Crystal; Symmetry; Theory; Emission energy Eem of Mn²⁺ [eV]
calcium scandium germanate garnet; -; a hybrid's calculation of manganese's light (HSE06 ΔSCF on r2SCAN+U's structure, scaled to measurement); 2.23
ZnSc(PO4)(SO4); I-4m2; a hybrid's calculation of manganese's light (HSE06 ΔSCF on r2SCAN+U's structure, scaled to measurement); 2.56